DFT results

crystal  symmetry  case  theory  remark  result  measured
YNi5Al2  I4/mmm  -  PET-OMat-S (machine-learned potential)  -  formation energy from the elements -0.47 eV atom⁻¹  -
Mg2Cu3ZnS6  P2/m  -  r²SCAN  -  Cu-site bond length averaged over the 6 nearest neighbours 2.528 angstrom  -
Y4PdAu2Zn  R-3m  -  HSE  -  C33 134.6 GPa; C44 35.07 GPa; isotropic Poisson ratio (VRH) 0.313; polycrystalline longitudinal elastic wave velocity vl 3.926 km s⁻¹; shear sound speed (polycrystalline) 2.050 km s⁻¹; Debye temperature ΘD from the average sound velocity 240.8 K  -
Bi4Zr3O12  I4/mmm  -  r2SCAN+D3(BJ)  -  electron effective mass m* 0.37 m_e  -
Zn7CuO8  P4/mmm  -  MACE-MPA-0 (machine-learned potential)  without LO-TO splitting  ω_max(Γ) 445 cm⁻¹  -
Ga3BN3P  Cm  -  vdW-DF-C09  -  calculated band gap 0.00 eV  -
K4In4As3P  P1  -  r²SCAN  -  formation energy from the elements -0.57 eV atom⁻¹  -
ScHf4Tl5  P4/mmm  -  GGA-PBEsol  -  ρ 13.75 g/cm3; nearest-neighbor distance averaged over all atoms 3.100 angstrom; cell parameter a 3.155 angstrom; cell length c 21.60 angstrom; Hf-site bond length averaged over the 12 nearest neighbours 3.123 angstrom  -
TaTi2SiC4  P3m1  -1.5% biaxial strain in the (10-10) plane  HISS  -  calculated band gap 0.00 eV  -
LaLuSb2  P4/mmm  -  HSE  -  density of electronic states g(E) within roughly 0.2 eV on either side of the Fermi level 0.074 states/eV per atom  -
LiCd2GaTe4  I-4  -  revM06  -  calculated band gap 3.23 eV  -
CaMn2C2  Fddd  spins ferromagnetic  GGA-PBEsol  -  cell parameter a 6.041 angstrom; unit cell dimension b 8.360 angstrom; cell length c 8.956 angstrom; ρ 5.110 g/cm3; nearest-neighbor distance averaged over all atoms 2.042 angstrom  -
Cs2AuSb  Cmcm  -  PBEsol+D3(BJ)  doubtful: it relaxed to a cell whose proportions differ from the given one's by over 8%  bulk elastic modulus 23 GPa  -
PdSi2  C2/m  -  HSE  -  density of electronic states g(E) within roughly 0.2 eV on either side of the Fermi level 0.205 states/eV per atom  -
Hf2Ni4ZnGa  P-3m1  +1.6% uniaxial strain along [1-100]  r²SCAN  -  average strain perpendicular to the loading direction -0.536 %  -
InGa2Al2P5  Imm2  -  GGA-PBEsol  doubtful: it relaxed to a cell whose proportions differ from the given one's by over 8%  calculated band gap 1.37 eV  -
Li4In2Al2Se3S5  P1  -0.5% biaxial strain in the (100) plane  GGA-PBEsol  -  cell parameter a 6.764 angstrom; unit cell dimension b 6.731 angstrom; cell length c 8.058 angstrom; ρ 3.343 g/cm3; nearest-neighbor distance averaged over all atoms 2.350 angstrom; minimum first-shell coordination distance d_min of Al 2.259 angstrom  -
BaAg2GaSe4  I-42m  -  GGA-PBEsol  -  formation energy from the elements -0.75 eV atom⁻¹  -
ZnFeO2  Pmmm  -  GGA-PBEsol  -  bulk elastic modulus 184 GPa  -
Mn2GeBr6  C2/m  -  rVV10  doubtful  electron effective mass m* 1.73 m_e  -
1T-Nb2CS2  P-3m1  at 1.5 GPa  r2SCAN+D3(BJ)  -  cell parameter a 3.261 angstrom; cell length c 8.449 angstrom; ρ 5.589 g/cm3; nearest-neighbor distance averaged over all atoms 2.329 angstrom; minimum first-shell coordination distance d_min of C 2.227 angstrom; longest C–X distance (X = first-shell neighbor) 2.227 angstrom  Nb2CS2 (P-3m1) at ambient pressure: a = 3.269, c = 8.547 Å (diffraction)
SrAuSn2  Cmcm  -2% uniaxial strain along [100]  r²SCAN  -  cell parameter a 4.614 angstrom; unit cell dimension b 20.30 angstrom; cell length c 4.687 angstrom; ρ 7.898 g/cm3; nearest-neighbor distance averaged over all atoms 2.928 angstrom; minimum first-shell coordination distance d_min of Au 2.675 angstrom  -
SnTa2Te5Se  Cm  -  rVV10  -  formation energy from the elements -0.25 eV atom⁻¹  -
Cu2SiTe3  Cm  Imm2 order  BEEF-vdW  -  density of electronic states g(E) within roughly 0.4 eV on either side of the Fermi level 0.176 states/eV per atom  -